DFT results

PET-OMAD-S (machine-learned potential) run on tetragonal Al5VTaTi (P4/mmm, No. 123) finished: bulk modulus = 121 GPa
PBEsol run on tetragonal AlSc2N3 (I4/mmm, No. 139) finished: ΔHf = -1.75 eV/atom
PBEsol run on defect chalcopyrite Ga2CdS4 (I-4, No. 82), at 6 gigapascals finished: cell parameter a = 5.286 Å, lattice constant c = 9.910 Å, theoretical density = 4.559 g/cm3, average nearest-neighbor distance ⟨dNN⟩ = 2.278 Å, shortest Ga nearest-neighbour distance = 2.245 Å, longest Ga–neighbour distance in the first coordination sphere = 2.261 Å; vs expt.: Ga2CdS4 (defect chalcopyrite, I-4) at ambient pressure: a = 5.577, c = 10.08 Å (298 K), density 4.03 g/cm³
PBEsol run on trigonal ZnCdMgS3 (P3m1, No. 156) finished: total (electronic + ionic) dielectric constant = 8.5
PBE run on cubic C (Fd-3m, No. 227), under uniaxial strain of +1.6% in the [001] direction finished: computed minimum direct energy gap = 5.395 eV; vs expt.: unstrained C (diamond, Fd-3m): smallest direct gap 7.4 eV (300 K)
PBEsol run on rocksalt SrSe finished: bulk modulus = 45 GPa; vs expt.: bulk modulus 43 GPa (rock-salt)
PET-OMAD-S (machine-learned potential) run on tetragonal Rh2LaSi2 (I4/mmm, No. 139) finished: bulk modulus = 131 GPa
PET-MAD-S 1.6 (machine-learned potential) run on zincblende BeTe, biaxially strained by +2.4% in the (110) plane finished: strain energy Es = 10.02 meV per atom, average in-plane stress (σxx + σyy)/2 (tensile > 0) = 2.851 GPa
r²SCAN run on B2 HfRu (Pm-3m) finished: electron-phonon coupling constant λ = 0.104, electronic MFP λe (T = 300 K) = 51.97 nm
revPBE+D3(BJ) run on MgHgS2 (P-4m2) finished: computed band gap = 1.36 eV
r²SCAN run on K2SrC2O6 (R-3m) finished: ΔHf = -2.18 eV/atom
LDA run on tetragonal LaC2 (I4/mmm, No. 139) finished: mean atomic volume = 16.2 A^3/atom; vs expt.: volume 16.95 Å³/atom (diffraction)
PET-MAD-S 1.6+D3(BJ) (machine-learned potential) run on 2H-SiC, at 3 gigapascals finished: wavenumber of the lowest-lying optical phonon at the Brillouin zone centre (negative if imaginary) = 261.1 cm⁻¹, lattice thermal conductivity (κxx + κyy + κzz)/3 at 300 K = 552.9 W m⁻¹ K⁻¹, κph(300 K) perpendicular to the c axis = 588.6 W m⁻¹ K⁻¹, lattice thermal conductivity in the c direction at 300 K = 481.6 W m⁻¹ K⁻¹, Tr(κL)/3 at 300 K with zero isotopic mass variance = 614.6 W m⁻¹ K⁻¹; vs expt.: SiC (6H, P63mc) at ambient pressure: thermal conductivity 4.9 W/(cm K) (in the basal plane, 298 K), thermal conductivity 273 W/(m K) (single crystal, along c, 300 K, semi-insulating); SiC (α, P63mc) at ambient pressure: thermal conductivity 500 W/(m K) (298 K)
PBEsol run on beta-AlLi, under uniaxial strain of +1.5% in the [111] direction finished: cell parameter a = 6.344 Å, theoretical density = 1.765 g/cm3, average nearest-neighbor distance ⟨dNN⟩ = 2.736 Å, shortest Li nearest-neighbour distance = 2.734 Å, longest Li–neighbour distance in the first coordination sphere = 2.785 Å, average Poisson strain = -0.173 %; vs expt.: unstrained AlLi (δ, cubic, Fd-3m): density 1.725 g/cm³; unstrained AlLi (NaTl type, Fd-3m): a = 6.37 Å (300 K)
BLYP run on Ti2AlN (P63/mmc), -3% biaxial strain in the (0001) plane finished: electronic density of states near the Fermi level (within about 0.2 eV) = 0.473 states/eV per atom, strain energy Es = 24.64 meV per atom, average in-plane stress (σxx + σyy)/2 (tensile > 0) = -10.14 GPa
PBE run on hexagonal ScLaO3 (P-6m2, No. 187) finished: mean atomic volume = 19.0 A^3/atom; vs expt.: ScLaO3 (Pnma): volume 13.31 Å³/atom (diffraction)
r²SCAN run on VNb3N4 (P-6m2) finished: ΔHf = -1.29 eV/atom
PBEsol run on cubic InPtLi2 (F-43m, No. 216) finished: electronic density of states near the Fermi level (within about 0.2 eV) = 0.348 states/eV per atom, average electron speed at the Fermi level = 8.956 10⁵ m/s, G_Hill = 24.31 GPa, Hill Young's modulus EH = 66.40 GPa, elastic constant C11 = 93.24 GPa, elastic constant C12 = 77.05 GPa
GW (G0W0 from PBE) run on tetragonal ZnMgO2 (P4/mmm, No. 123) finished: computed band gap = 3.37 eV; vs expt.: ZnMgO2 (alloy, P63mc): band gap 4.5 eV (film)
PBEsol run on Ca3NSb (Pm-3m) finished: mean atomic volume = 22.3 A^3/atom; vs expt.: volume 22.87 Å³/atom (diffraction)
LDA (VWN) run on tetragonal Pt2GeSi (P4/mmm, No. 123) finished: electronic density of states near the Fermi level (within about 0.2 eV) = 0.480 states/eV per atom, average electron speed at the Fermi level = 6.787 10⁵ m/s
MACE-MPA-0 (machine-learned potential) run on rutile-type OsO2 (remark: without LO-TO splitting) finished: ω_max(Γ) = 610 cm⁻¹; vs expt.: highest zone-centre phonon 727 cm⁻¹ (rutile, B2g, highest of Raman-active modes only, Raman scattering)
PBEsol run on trigonal GaSrGeH (P3m1, No. 156), biaxially strained by +0.5% in the (0001) plane finished: cell parameter a = 4.219 Å, lattice constant c = 4.840 Å, theoretical density = 5.141 g/cm3, average nearest-neighbor distance ⟨dNN⟩ = 2.115 Å, shortest H nearest-neighbour distance = 1.745 Å, longest H–neighbour distance in the first coordination sphere = 1.745 Å
PBEsol run on tetragonal ZrTi2C3 (I4/mmm, No. 139) finished: ΔHf = -0.85 eV/atom